Computed values

Crystal; Symmetry; Theory; Theoretical band gap Eg [eV]; measured
PbCd7Cl12F6; P312; HSE06+D3; 3.14; -
HfNORb; R3m, #160; r2SCAN+rVV10; 3.09; -
BiRhO3; R3c; r2SCAN; 0.78; BiRhO3 (Pnma): band gap = 1.3 eV (powder, diffuse reflectance)
AlPSeZn; Pmn2_1, #31; HSE06; 3.09; -
GeSe; Cmcm; HSE06 with spin-orbit coupling; 0.00; GeSe (orthorhombic distorted rocksalt, Pnma): band gap = 1.1 eV
Mg4O48P16TiV3; P-1, #2; r2SCAN+U; 2.07; -
ClCu3O; P2_13, #198; HSE06; 2.59; -
AlS3Si; R-3, #148; HSE06; 3.33; -
Cl34La12O; Pm, #6; HSE06; 5.59; -
B6CLi; Cmce, #64; HSE06; 3.31; -
AsLiO6Te; P4_2nm, #102; HSE06; 2.74; -
CmIn31As32; P-43m, #215; r2SCAN+rVV10; 0.22; -